DFT results

DFT (LDA) gives AgAlCuIr (F-43m) a volume per atom of 13.5 Å^3/atom.
PET-OMAD-S (machine-learned potential) gives As2BiIn4N (R3m) a volume per atom of 26.7 Å^3/atom.
PET-OMat-S (machine-learned potential) gives CsCaP (P4/nmm) (-1% biaxial strain in the (001) plane) a volume per atom of 35.1 Å^3/atom.
r²SCAN+D3(BJ) predicts that CuInY (P-62m) has a volume per atom of 20.5 Å^3/atom.
DFT-HSE06 gives BGa3Sb4 (P-4m2) a volume per atom of 25.9 Å^3/atom.
DFT-PBEsol predicts that NbRh2Pd (P4/mmm) has a volume per atom of 14.5 Å^3/atom.
r²SCAN+D3(BJ)-ATM gives Mg3SSe2 (P3m1) a volume per atom of 24.7 Å^3/atom.
DFT-r2SCAN predicts that Al3InP2Sb2 (R3m) (+1.5% biaxial strain in the (0001) plane) has a volume per atom of 26.7 Å^3/atom.
PET-OMAD-S (machine-learned potential) gives NaYRuH6 (F-43m) a volume per atom of 9.3 Å^3/atom.
HSE03 predicts that Tl3AsSe3 (R3m) (at 1.5 GPa) has a volume per atom of 28.6 Å^3/atom. In the lab, Tl3AsSe3 (R3m) at ambient pressure shows a volume of 28.50 Å³/atom (diffraction).
DFT-HSE06 predicts that Fe4GeSi3Y2 (Amm2) (+1.2% biaxial strain in the (001) plane) has a volume per atom of 15.1 Å^3/atom.
B3LYP gives Cu2Se3Si (Cmc21) a volume per atom of 22.2 Å^3/atom.
DFT-HSE06 gives NSnZr2 (R3m) a volume per atom of 17.1 Å^3/atom.
DFT-HSE06 gives Cd5S4Te2Zn (P1) a volume per atom of 27.4 Å^3/atom.
DFT-PBEsol predicts that AuCaSb (F-43m) has a volume per atom of 25.1 Å^3/atom. Experiment gives AuCaSb (P63/mmc) a volume of 23.85 Å³/atom (diffraction).
GFN1-xTB (tight binding) predicts that 4H hexagonal silver (-1% biaxial strain in the (0001) plane) has a volume per atom of 18.8 Å^3/atom. Measurements on unstrained Ag (P63/mmc) find a volume of 18.04 Å³/atom (diffraction).
DFT-r2SCAN predicts that AuCuK2Se2 (C2/m) has a volume per atom of 31.2 Å^3/atom.
vdW-DF3-opt1 gives HfOSTi (R3m) a volume per atom of 13.0 Å^3/atom.
GFN1-xTB (tight binding) gives AlAs6Ga5 (P3m1) a volume per atom of 23.6 Å^3/atom.
DFT-r2SCAN predicts that C2PdRb2 (P-3m1) has a volume per atom of 26.5 Å^3/atom. As measured, it has a volume of 26.30 Å³/atom (diffraction).
DFT-r2SCAN gives AgAuSe4SiZn (I-4) a volume per atom of 24.0 Å^3/atom.
PET-OMat-S+D3(BJ) (machine-learned potential) predicts that Al3Nb2TaTi3W3 (Imm2) has a volume per atom of 16.0 Å^3/atom.
DFT-HSE06 predicts that BaO2S4Sr5 (Cm) has a volume per atom of 24.6 Å^3/atom.
DFT-HSE06 predicts that AsCo4Ni4P3 (I4mm) (at 10 GPa) has a volume per atom of 10.6 Å^3/atom.
DFT-r2SCAN gives C6Si5Sn (P1) a volume per atom of 11.7 Å^3/atom.
vdW-DF2 gives Al6Cu2Pt3Rh (I4mm) (+2% biaxial strain in the (001) plane) a volume per atom of 15.5 Å^3/atom.
DFT-HSE06 gives BIn2NP2 (Cm) (-0.75% uniaxial strain along [001]) a volume per atom of 16.9 Å^3/atom.
PET-OMAD-S+D3(BJ) (machine-learned potential) gives strontium orthogermanate (P21/m) a volume per atom of 15.0 Å^3/atom.
DFT-r2SCAN predicts that AsBeLi (P4/nmm) has a volume per atom of 14.4 Å^3/atom. When it is measured, the volume is 14.57 Å³/atom (diffraction).
DFT-r2SCAN predicts that Ge5S2Se2Te (R3m) (remark: doubtful: it relaxed to a cell whose proportions differ from the given one's by over 8%) has a volume per atom of 23.5 Å^3/atom.
HISS gives ReO3-type scandium fluoride a volume per atom of 16.4 Å^3/atom. In experiments on it, the volume is 16.15 Å³/atom (300 K, diffraction).
MS0 gives SrLuAuS3 (Cmcm) a volume per atom of 22.2 Å^3/atom.